Crystal  Symmetry  System  expt.  Functional  Remark  Result
Cs2NaScF6(110) surface  No. 225  12.1 Å film  -  LDA  -  calculated band gap 6.1 eV
ZrSSe  No. 156  two-dimensional crystal, 1 layer  -  SCAN  doubtful  ionization energy 6.2 eV
Cd4Ca4AsP3Cl4  No. 187  -  -  PBE+D4  -  energy of mixing from CdCaAsCl and CdCaPCl in the P-6m2 structure -0.067 meV/atom
CdZnIn4O8  No. 119  N-for-O substitution (N(O)) (next to 3 In and 1 Zn), 1 in 16  -  MACE-MPA-0+D3(BJ) (machine-learned potential)  -  substitution energy 4.0 eV
WS3  Pm-3m  Mo substituting for W, 1 in 8  -  SCAN  -  substitution energy -0.1 eV
Ca2N  No. 166  -  volume 24.02 Å³/atom (298 K, diffraction)  GGA-PBEsol  -  volume 23 Å³/atom
ordered GaP0.5As0.5(11-20) surface  No. 156  3.9 Å film  bulk GaP0.5As0.5 (alloy, F-43m): band gap 2.0 eV (300 K)  GGA-PBE  -  calculated band gap 1.9 eV
tetragonal ZrAl3(100) surface  -  8.0 Å film  -  SevenNet-0 (machine-learned potential)  -  surface energy 1.5 J/m2
Ga7As3PSb3  P1  -  -  GGA-PBE  -  volume 26 Å³/atom
Ru2Ir(001) surface  No. 12  12.5 Å film  -  vdW-DF-cx  -  density of states within about 0.2 eV of the Fermi level 1.075 states/eV per atom
Y3AlO6  No. 146  -  -  GGA-PBEsol  doubtful  hole mass (harmonic mean over directions) 2.121 m_e
HfSiO4  I41/amd  (110) surface, 7.0 Å film  -  LDA  -  surface energy 1.8 J/m2
CsCl-type RuSi  Pm-3m  -  RuSi (phase not stated): formation enthalpy -0.345 eV/atom (298 K)  optB88-vdW  doubtful: it includes the strain energy of another functional's geometry  formation energy -0.4 eV/atom
Al3P2As  Imm2  (010) surface, 5.9 Å film  -  GGA-PBEsol  -  ionization energy 5.4 eV
YBiI6  No. 146  -  -  PBE+D3(BJ)  -  lattice constant a 7.495 Å; lattice constant c 20.60 Å; density 5.266 g/cm³; mean distance to the nearest neighbour 3.031 Å; mean spacing of the layers 6.867 Å
Mg6CoNi2  No. 3  -  -  GGA-PBEsol  -  volume 17 Å³/atom
Hf2TiS6  No. 12  two-dimensional crystal, 1 layer  -  LDA  -  hole mass (harmonic mean over directions) 0.187 m_e
rock-salt TiN  Fm-3m  (110) surface, 8.9 Å film  TiN (Fm-3m): work function 4.7 eV  GGA-PBE  -  work function 3.0 eV
Zn2GeO4  I-42d  -  -  GGA-PBEsol  -  lattice constant a 7.137 Å; lattice constant c 6.636 Å
Ca3Ag3P2As  P-62m  -  -  PET-MAD-S 1.6 (machine-learned potential)  -  volume 20 Å³/atom
AlGa5As6  Cm  neutral F interstitial, 36-atom cell, from the pure elements  -  SevenNet-l3i5 (machine-learned potential)  -  formation energy -2.5 eV
cubic BaCl2(110) surface  -  7.7 Å film  -  GGA-PBE  -  ionization energy 5.9 eV
Ge  -  -  volume 22.64 Å³/atom (298 K, diffraction)  r²SCAN  -  volume 23 Å³/atom
CuAl3  No. 164  neutral Al vacancy (V(Al)) (next to 12 Al), 36-atom cell  -  GGA-PBEsol  -  density of states within about 0.4 eV of the Fermi level 0.369 states/eV per atom
rhombohedral BiI3  R-3  sheet, 2 layers  BiI3 (6-layer polytype, R-3): band gap 2.8 eV (film, 1 layer, scanning tunnelling spectroscopy)  PBE+D3(BJ)  -  calculated band gap 2.4 eV
Nb6BiSb  No. 200  -  -  SevenNet-0 (machine-learned potential)  -  bulk modulus 153 GPa
CoCuAl2  No. 123  -  -  PET-OMat-S (machine-learned potential)  -  elastic constant C44 111.3 GPa; Poisson's ratio (Hill average) 0.296; longitudinal speed of sound in a polycrystal 6.230 km/s; transverse speed of sound in a polycrystal 3.355 km/s; elastic Debye temperature 481.3 K
HfGeSi4N8  No. 160  -  -  GGA-PBEsol  doubtful: it includes the strain energy of another functional's geometry  energy of mixing from GeSi2N4 and HfSi2N4 in the R3m structure 40.81 meV/atom
monoclinic ZrO2(010) surface  -  7.9 Å film  ZrO2 (monoclinic, P21/c): mean surface energy 3.4 J/m² (surface enthalpy, anhydrous surface, averaged over facets, calorimetry on nanoparticles)  GGA-PBE  -  surface energy 2.2 J/m2
MgNiO2  R-3m  (11-20) surface, 9.0 Å film  -  GGA-PBE  -  mean distance to the nearest neighbour 2.041 Å; distance between the film's outermost nuclei 7.359 Å; shortest distance between two atoms 1.994 Å
TaSnSe4  No. 164  -  -  optB88-vdW  -  density of states within about 0.4 eV of the Fermi level 0.322 states/eV per atom
Pt3Al  No. 140  -  Pt3Al (P4/mbm): formation enthalpy -280 kJ/mol, or -0.7255 eV/atom (quoted from the de Boer 1988 and Pretorius 1991 compilations)  PET-MAD-S 1.6 (machine-learned potential)  -  formation energy -0.7 eV/atom